Calculated properties

With GW (G0W0@r2SCAN), we obtain for AgZn3GaS5 [C2221] (start: r²SCAN) a calculated bandgap of 2.96 eV.

With r2SCAN, we obtain for the (100) facet of magnesium oxide (MgO2) [Pa-3] an IP of 5.93 eV.

With HSE06, we obtain for ordered In0.75Al0.25N [Cm] an E_f of -0.26 eV per atom.

Calculations on silver chromium oxide (AgCr3O8) [C2/m] with r2SCAN+U yield a calculated bandgap of 1.39 eV.

Calculations on B-site ordered inverse spinel NiFe2O4 [P4122] (double counting: following, bands: pbesol, kelvin: 600) with PBEsol+DMFT at 600 K yield a proportion of states on the magnetic ions at the poorer edge of the DMFT band gap, defined as 0 if the gap is absent or set by a broad band of 43 %.

Calculations on YCoGa [Pnma] (no spin) with r2SCAN yield an E_f of -0.37 eV per atom.

With r2SCAN, we obtain for bismuth iridium oxide (Bi5Ir2O12) [C2/m] a bulk modulus of 120 GPa.

With r2SCAN, we obtain for α-BaTi(PO4)2 a mean atomic volume of 13.9 Å³/atom.

Calculations on barium magnesium fluoride (Ba2MgF6) [I4/mmm] with r2SCAN yield a shear modulus of 37 GPa and a Young's modulus of elasticity of 94 GPa.

As measured, K2ZnTe2 (Ibam) has a band gap of 3.0 eV (powder, optical). With HSE06, we obtain for potassium zinc telluride (K2ZnTe2) [P-4m2] a calculated direct band gap of 1.54 eV.

With r2SCAN, we obtain for lithium iron germanide (LiFe6Ge6) [P6/mmm] a calculated bandgap of 0.00 eV.

Calculations on sodium silver aluminum selenide (NaAgAl2Se4) [I-4] with r2SCAN yield a calculated bandgap of 2.28 eV.

Calculations on strontium magnesium gallium nitride (SrMg2Ga2N4) [C2/m] with AFQMC on cohesion (against r2SCAN) yield a cohesive energy correction ΔE_coh from AFQMC of 0.01 eV per atom.

In the lab, Y6MgSi2S14 (hexagonal, P63) shows a band gap of 2.26 eV. With HSE06, we obtain for Y6MgSi2S14 [P3] a calculated bandgap of 3.09 eV.

With diffusion Monte Carlo on cohesion (with LDA's fixed nodes, against r2SCAN+rVV10), we obtain for beta-KSiH3 [Pnma] a change in cohesive energy on going from DFT to diffusion QMC of -0.03 eV per atom.

Calculations on the (100) facet of rubidium strontium chloride (RbSrCl3) [Pm-3m] with r2SCAN+rVV10 yield a surface energy per unit area of 0.24 J/m^2.

With r2SCAN+rVV10, we obtain for ordered Mg0.5Cd0.5Se [P-4m2] a mean atomic volume of 27.2 Å³/atom.

Calculations on Ca2H3Br [P-3m1] with diffusion Monte Carlo on cohesion (with LDA's fixed nodes, against r2SCAN) yield a change in cohesive energy on going from DFT to diffusion QMC of -0.06 eV per atom.

As measured, Cd2V2O7 (P-1) has a volume of 12.79 Å³/atom (296 K, diffraction). Calculations on thortveitite-type Cd2V2O7 with r2SCAN yield a mean atomic volume of 14.1 Å³/atom.

Calculations on intermetallic ZrWMo [Imma] with r2SCAN yield a total magnetic moment per atom of 0.00 μ_B/atom.

Calculations on lead manganese fluoride (PbMnF6) [Fm-3m] with r2SCAN yield a total magnetic moment per atom of 0.00 μ_B/atom.

With r2SCAN, we obtain for silver aluminum sulfide (AgAl5S8) [F-43m] a mean atomic volume of 18.5 Å³/atom.

With G0W0@r2SCAN, we obtain for NaGaTe2 [I4/mcm] (start: r²SCAN) a G0W0-corrected r2SCAN minimum direct band gap of 1.45 eV and a r2SCAN-based G0W0 direct–fundamental gap difference of 0.20 eV.

With HSE06, we obtain for calcium titanium tin oxide (CaTi2SnO6) [Pmc21] a calculated bandgap of 2.53 eV.